r2SCAN predicts that the calcium bismuth niobium oxide Ca2BiNbO6 (Amm2, no. 38) has a cell volume per atom of 21.0 Å³/atom.
PBE0@PBE gives spinel ZnIn2O4 a computed VBM–CBM gap of 3.59 eV.
rigid-ion Morse (force field) predicts that the magnesium zinc oxide Mg3Zn4O7 (R3m, no. 160) (R3m atomic arrangement with 29% mixed pairs) has an incompressibility of 138 GPa.
LDA+U predicts that the molybdenum chromium selenide MoCrSe6 (Pm, no. 6) (remark: doubtful) has a DOS near E_F (about ±0.2 eV) of 0.269 states/eV per atom.
LDA gives CaHF (F-43m, no. 216) a static relative permittivity of 8.2.
PBE gives SiZrO4 (P21, no. 4) a cell volume per atom of 10.3 Å³/atom. As measured, SiZrO4 (I41/amd) has a volume of 10.97 Å³/atom (diffraction).
HSE06@PBE gives Ga5P2As3 (Cm, no. 8) (ε_[100] = +3%, uniaxial) a computed VBM–CBM gap of 1.52 eV. Experimentally, unstrained GaAs0.6P0.4 (alloy, F-43m) has a band gap of 1.91 eV (300 K).
MEAM (force field) gives the Fe-Co compound FeCo3 (P-3m1, no. 164) (P-3m1 atomic arrangement with 25% mixed pairs) an incompressibility of 201 GPa.
PBE predicts that K2TaSbO6 (P4/mmm, no. 123) has a cell volume per atom of 13.0 Å³/atom.
r2SCAN0 predicts that the lead tin titanium oxide Pb3SnTi2O9 (Pmm2, no. 25) has a computed min. direct gap of 4.210 eV.
HSE06 predicts that the yttrium scandium nitride YScN2 (P3m1, no. 156) (ε_[0001] = +3%, uniaxial) has a computed VBM–CBM gap of 0.94 eV.
PBEsol predicts that orthorhombic Ba2SiO4 (under 2 GPa) has a longest Ba bond length in the first coordination shell of 2.827 angstrom and a volumetric strain of -2.378 %.
r2SCAN gives the titanium vanadium nitride Ti3V2N5 (R-3m, no. 166) (under 15 GPa) a cell volume per atom of 8.8 Å³/atom.
GW (G0W0 from PBE) gives 4H-SnS2 (P63mc, no. 186) a computed VBM–CBM gap of 1.93 eV. In the lab, it shows a band gap of 2.22 eV (4-layer polytype, optical absorption).
PBEsol predicts that rutile-type ZrO2 (P42/mnm) (+3.6% biaxial strain in the (001) plane) has a cell parameter a of 5.028 angstrom, a c-axis length of 3.177 angstrom, a crystal density of 5.095 g/cm^3, an average nearest-neighbor distance ⟨d_NN⟩ of 2.104 angstrom, a min. O–1NN distance of 2.104 angstrom and a longest O bond length in the first coordination shell of 2.176 angstrom. Experimentally, unstrained ZrO2 (baddeleyite, P21/c) has a density of 5.69 g/cm³ (specific gravity of pigment).
LDA+SOC predicts that the hafnium platinum sulfide HfPtS4 (P3m1, no. 156) (constrained to the HfSnS4 lattice) (remark: doubtful) has a harmonic average of the effective mass of holes over crystal directions of 1.589 mₑ.